We ran r²SCAN on A15 Cr3Rh in Pm-3n and found that its DOS within ~0.4 eV of E_F is 1.379 states/eV per atom.
We ran optB88-vdW on Sn_Pd in pyrite-type palladium diselenide (substituted fraction x = 1/8) and found that its DOS within ~0.4 eV of E_F is 0.575 states/eV per atom.
When Pd substituting for Hf in rock-salt HfN in Fm-3m (1 in 16) is calculated with MS-PBEl, the DOS within ~0.4 eV of E_F is 0.283 states/eV per atom.
We ran r²SCAN on manganese(II) nitride (Mn3N2) in #123 and found that its DOS within ~0.4 eV of E_F is 0.304 states/eV per atom and its maximum site-projected spin moment is 3.543 μ_B. As measured, Mn3N2 (I4/mmm) has an ordered moment of 3.4 μB (for Mn, 11 K, neutron powder diffraction).
When W_Nb in niobium disilicide (NbSi2) in #151 (substituted fraction x = 1/9) is calculated with GGA-PBEsol, the DOS within ~0.4 eV of E_F is 0.326 states/eV per atom.
We ran BEEF-vdW on UPd2Al3 in P6/mmm (remark: not the ground state) and found that its DOS within ~0.4 eV of E_F is 0.940 states/eV per atom, its spin polarisation of the electronic states near the Fermi level is 54.89 % and its maximum site-projected spin moment is 2.284 μ_B. Experiment gives UPd2Al3 (P6/mmm) an ordered moment of 0.85 μB (hexagonal, for U).
When Zn_Pt in La4 Pt1 in #87 (substituted fraction x = 1/5) is calculated with r²SCAN, the DOS within ~0.4 eV of E_F is 1.236 states/eV per atom.
We ran r²SCAN on Si_Bi in indium bismuthide (InBi) in #129 (with 6.25% silicon) (remark: doubtful: it relaxed to a cell whose proportions differ from the given one's by over 8%) and found that its DOS within ~0.4 eV of E_F is 0.318 states/eV per atom.
When Br_S (next to 3 Ba and 3 Y) in Ba1 S3 Y2 in #164 (with 16.7% bromine) is calculated with DFT-LDA, the DOS within ~0.4 eV of E_F is 0.460 states/eV per atom.
We ran r²SCAN on Cr_Mn in Al5 Mn2 in #166 (substituted fraction x = 1/8) and found that its DOS within ~0.4 eV of E_F is 0.485 states/eV per atom.
When neutral V_Ta (site 3 of 3) in Mo1 Ta3 W3 in #8 (28-atom supercell) is calculated with HSE, the DOS within ~0.4 eV of E_F is 0.577 states/eV per atom.
We ran optB88-vdW on Hf_Ta in ditantalum silicide (Ta2Si) in #140 (substituted fraction x = 1/16) and found that its DOS within ~0.4 eV of E_F is 0.592 states/eV per atom.